Within MACE-MPA-0 (machine-learned potential), cubic LaAlO3 (Pm-3m) is found to have a V/N of 11.1 A^3/atom. Measurements on it find a volume of 11.11 Å³/atom (diffraction).
Within SevenNet-0 (machine-learned potential), Ga6Pt4La (P-6m2, #187) is found to have a V/N of 17.8 A^3/atom.
A Re-on-Mo substitution (ReMo) (next to 8 W) in Mo4W3Ta (Pmmm, #47) (1 in 16) was studied in DFT (PBEsol), where its density of states N(E) averaged over approximately E_F ± 0.4 eV equals 0.482 states/eV per atom.
CdZnMg2TeSe3 (Cm, #8) was studied in PET-OMat-S (machine-learned potential), where its compression modulus equals 43 GPa.